DFT results

Zn3Co2MnO6 in Pm
functional: r²SCAN+U
remark: the magnetic order is undecided
net magnetic moment: 0.00 μB/atom

Ba6Hf3TaMoTcO18 in P4mm
functional: r2SCAN meta-GGA
density: 7.96 g/cm³
energy above competing phases: 17 meV/atom
cohesive energy: 6.64 eV/atom

BeMnO2 in Pna2_1
functional: HSE06 hybrid DFT
calculated least direct gap: 4.27 eV
density: 4.20 g/cm³
energy above competing phases: 52 meV/atom

CoO2 in Fd-3m
functional: r²SCAN+U
formation energy: -0.78 eV/atom

Cs2LiCu3F12 in R-3m
functional: r²SCAN+U
formation energy: -2.17 eV/atom

Mg3Rh2H12 in R3
functional: r2SCAN meta-GGA
formation energy: -0.33 eV/atom

Ba2SrAl2N4 in P21/c
functional: r2SCAN meta-GGA
formation energy: -1.15 eV/atom

Cd4MnFe4Al6S20 in I-42m
functional: r2SCAN meta-GGA
remark: the magnetic order is undecided
largest atomic moment: 4.05 μB
magnetisation: 0.08 T
lead of parallel spins over the best other order: -461 meV per magnetic atom

Zr2AgB3 in R-3m, (0001) facet
functional: r2SCAN meta-GGA
surface energy: 0.82 J/m2

LaTh3Cr8Si8 in P4/mmm, double counting: fixed, bands: r2scan, kelvin: 600
functional: r²SCAN+DMFT at 600 K with a fixed double counting
magnetic ions' share of the states at the poorer edge of the gap by DMFT, taken as 0 if there is no gap or a wide band sets it: 0.00 %

Ca2OSe in Pmmm
functional: r2SCAN meta-GGA
volume: 20.2 Å³/atom

Y4Co19Ir in P-6m2
functional: r2SCAN meta-GGA
magnetisation μ0M in r2SCAN: 1.08 T
self-consistent anisotropy field in r2SCAN: 15.9 T
self-consistent bound on the energy product in r2SCAN: 232 kJ/m³
self-consistent magnetic hardness κ in r2SCAN: 2.71

Ca3Zn2O5 in Pbam
functional: PET-MAD, harmonic, on a structure that the potential relaxed and DFT didn't
lowest optical phonon at Γ (negative if imaginary) by a learned potential: 20 cm⁻¹
highest phonon at Γ without the LO shift by a learned potential: 692 cm⁻¹
lowest phonon among the waves that double the cell (negative if imaginary) by a learned potential: 17 cm⁻¹
most imaginary phonon (negative, or 0 if there is none) by a learned potential: 0 cm⁻¹
top of the phonon spectrum by a learned potential: 692 cm⁻¹
mean phonon frequency by a learned potential: 294 cm⁻¹

CaRuSb2Te6 in Pmn2_1
functional: r2SCAN meta-GGA
volume: 31.2 Å³/atom

Tl2GeS3 in Cmc2_1, (310) facet
functional: r2SCAN meta-GGA
remark: perhaps lowered by a distortion
surface energy: 0.08 J/m2

ZrSi2N4 in Cmce
functional: r2SCAN meta-GGA
formation energy: -1.22 eV/atom

Cu8Bi in P21/c
functional: r2SCAN meta-GGA
net magnetic moment: 0.00 μB/atom

RbTiCdAs2 in Cmme
functional: r2SCAN meta-GGA
formation energy: -0.69 eV/atom

Li16Ba3Te11 in P4/mmm
functional: r²SCAN+rVV10
net magnetic moment: 0.00 μB/atom

Ru3Ge in P2_1
functional: r2SCAN meta-GGA
density: 11.22 g/cm³
energy above competing phases: 36 meV/atom
cohesive energy: 5.79 eV/atom
states at Fermi level: 0.61 per eV per atom

Cr2ZrGeS6 in Fdd2
functional: r²SCAN+rVV10
net magnetic moment: 0.60 μB/atom

MgF2 in P-31m, no spin
functional: r²SCAN+rVV10
calculated band gap: 8.08 eV
lab value: MgF2 (P42/mnm): band gap = 12.4 eV (reflectance)

LuAg3Br6 in P-31c
functional: r²SCAN+rVV10
density: 5.87 g/cm³
energy above competing phases: 24 meV/atom
cohesive energy: 3.36 eV/atom

Zn2TeSe in I-42d
functional: r²SCAN+rVV10
formation energy: -0.67 eV/atom

NaLaFeTcO6 in P2_1/m
functional: r²SCAN+U
bulk modulus: 166 GPa

K3LiMg2Mn2Zn7P8Te in Cm
functional: r2SCAN meta-GGA
net magnetic moment: 0.00 μB/atom

NaSr3RuO6 in R-3c
functional: r2SCAN meta-GGA
formation energy: -2.43 eV/atom

Ti9N in R-3m
functional: r2SCAN meta-GGA
shear modulus: 40 GPa
Young's modulus: 105 GPa

Fe2Ti8O19 in P-1
functional: r²SCAN+U
shear modulus: 106 GPa
Young's modulus: 274 GPa

Mn4Rh3Pt in I4/mmm
functional: r2SCAN meta-GGA
remark: the crystal is unstable
energy to give off solid Mn: 0.79 eV per Mn atom

MnIrSi in P-62m
functional: r2SCAN meta-GGA
shear modulus: 96 GPa
Young's modulus: 248 GPa

K2Se2O7 in P1
functional: r2SCAN meta-GGA
calculated least direct gap: 4.14 eV